First-principles data

[hybrid DFT (HSE06)] monoclinic Li₂PtO₃ (C2/m, monoclinic), ε = +2.25% along [100], all other strain components zero: calculated energy gap = 3.65 eV [expt.: unstrained Li2PtO3 (C2/m): band gap 2.3 eV (UV-visible reflectance)]